Compound; Symmetry; experimental value; Functional; Atomic volume [Å3/atom]
Li₂YAg₂Te₄; No. 164; -; r2SCAN+D4; 26.2
Ac₄IrCSeI; No. 12; -; r²SCAN; 32.9
Co4SiO8; F-43m; -; r2SCAN+U; 9.3
LaSn₃As₄; No. 166; -; r²SCAN; 25.5
Cu₄InB₆Se₆; No. 148; -; r2SCANh; 18.9
SrGaSn; No. 186; SrGaSn (P63/mmc): volume = 27.91 Å³/atom (diffraction); LDA; 26.8
pyrochlore samarium zirconate; -; -; r²SCAN; 13.6
TiFeCoAl; F-43m; -; r²SCAN; 11.9
rutile MgF2; P42/mnm; volume = 10.88 Å³/atom (diffraction); r2SCAN+rVV10; 10.7
ScTeS; No. 12; -; r²SCAN; 27.5
anatase (titania); -; volume = 11.17 Å³/atom (diffraction); HSE06; 11.3
NbSbO4; Pna21; volume = 13.47 Å³/atom (diffraction); r²SCAN; 13.6
In3AlS6; R3; -; r²SCAN; 20.9
TiPdSn; No. 186; -; r²SCAN; 19.5
Sc4Se3S2; C2/m; -; r2SCAN+rVV10; 20.9
orthorhombic zinc germanium nitride; No. 33; volume = 11.40 Å³/atom (diffraction); HSE06; 11.4
Y3Cu3O8; P21; -; r2SCAN+U; 13.4
LuCuAsO; No. 129; -; r²SCAN; 15.7
bismuth pyrotitanate (Bi₂Ti₂O₇); No. 92; -; r2SCAN+rVV10; 12.7
V5MoGe2; P-4m2; -; r²SCAN; 13.6
SrLaC₄; No. 12; -; r²SCAN; 17.9
monoclinic gallium(II) telluride; -; volume = 29.94 Å³/atom (diffraction); HSE06+D3; 28.5
Cu₃Mg₂TaO₆; No. 12; -; r²SCAN; 11.8
LiMg; No. 227; -; r²SCAN; 21.1
MgAl2S4; R-3m; MgAl2S4 (Pnma): volume = 19.10 Å³/atom (diffraction); r2SCAN+rVV10; 20.5
ordered MgHf₀.₅Zr₁.₅N₃; No. 156; -; r²SCAN; 11.7
KNaPtO₂; No. 11; -; r²SCAN; 15.3
Ba₆Mn₅O₁₃; No. 5; -; r²SCAN; 15.7
Lu₂NiP₂; No. 115; -; r²SCAN; 18.1
(NO)(CO2)(BF4); Cm; -; r2SCAN+rVV10; 12.4
FeCo₂B₃; No. 63; -; r²SCAN; 7.7
V2H; C222; -; GGA-PBEsol; 9.5